Calculated properties

Sr3AsBi (space group Pm-3m), at 4.5 GPa by r2SCAN -> computed direct gap Eg,dir 0.440 eV
KInBr2 (space group P-3m1) by PBE (remark: doubtful) -> directionally averaged hole effective mass (harmonic mean) 1.613 m₀
titanium aluminum oxide (TiAlO3) (space group R3c) by LDA -> net magnetic moment μ 0.2 Bohr magnetons per atom
vanadium molybdenum oxide (V2Mo2O11) (space group R-3m), -1.5% uniaxial strain along [0001], other dimensions held by PBE+D3(BJ) -> strain energy 0.479 meV atom⁻¹, tension-positive uniaxial stress -0.747 GPa
Ni-Cu-Zn compound NiCuZn2 (space group Pmmm) by PBE -> lattice parameter a 2.698 Å, unit cell dimension b 3.424 Å, lattice parameter c 5.434 Å, theoretical density 8.370 g/cm³, mean nearest-neighbour distance 2.557 Å, shortest bond length from Cu to its first coordination sphere 2.591 Å
Mg2Zn3S5 (space group R3m) by LDA -> mean atomic volume 20 Å³/atom
zinc tin trioxide (space group R3c) by LDA -> computed direct gap Eg,dir 0.984 eV [experiment: band gap = 3.4 eV]
manganese nickel fluoride (MnNiF4) (space group Cmmm), -1% biaxial strain in the (001) plane by PBEsol -> lattice parameter a 6.606 Å, unit cell dimension b 6.655 Å, lattice parameter c 3.178 Å, theoretical density 4.508 g/cm³, mean nearest-neighbour distance 2.007 Å, shortest bond length from Ni to its first coordination sphere 1.982 Å
K2ClBr (space group R-3m), -3% biaxial strain in the (0001) plane by vdW-DF2 -> lowest zone-centre optic mode frequency (negative when imaginary) 92.14 1/cm
tin antimonide (space group P6/mmm), at 6 GPa by LDA -> mean atomic volume 25 Å³/atom [experiment: SnSb (Fm-3m) at ambient pressure: volume = 28.79 Å³/atom (diffraction)]
WMoO6 (space group P4cc), -0.75% biaxial strain in the (001) plane by PBE0@PBE -> computed direct gap Eg,dir 3.179 eV
NbSiC2 (space group P63mc) by PET-OMat-S (machine-learned potential) -> bulk modulus B 184 GPa
Ga2SeS (space group P-6m2), -2.4% biaxial strain in the (0001) plane by r²SCAN+rVV10 -> strain perpendicular to the (0001) plane 1.464 %
Si3C (space group R3m), -3% uniaxial strain along [0001] by PET-OMAD-S (machine-learned potential) (remark: without LO-TO splitting) -> maximum zone-center phonon frequency (no LO-TO splitting) 755 1/cm
Al4Te2SeS (space group Pm), +1% biaxial strain in the (100) plane, other dimensions held by TASK -> computed bandgap 2.4 eV
La2PtAlGe2 (space group Imm2) by PET-OMAD-S (machine-learned potential) -> lowest zone-centre optic mode frequency (negative when imaginary) 33.19 1/cm